Calculated properties

lanthanum scandium aluminum nitride LaSc6AlN8 in C2/m | r²SCAN | volume 12.1 Å³ per atom
hafnium scandium nitride Hf2ScN in P6_3/mmc, (10-10)-plane biaxial strain: -3% | GGA-PBEsol | volume 16.4 Å³ per atom
manganese rhodium selenide Mn2RhSe4 in C2/m, all spins aligned parallel | vdW-DF-cx | volume 17.5 Å³ per atom
B2 uranium antimonide | PET-OMat-S (machine-learned potential) | volume 25.9 Å³ per atom [lab value: USb (Fm-3m): volume = 29.85 Å³/atom (diffraction)]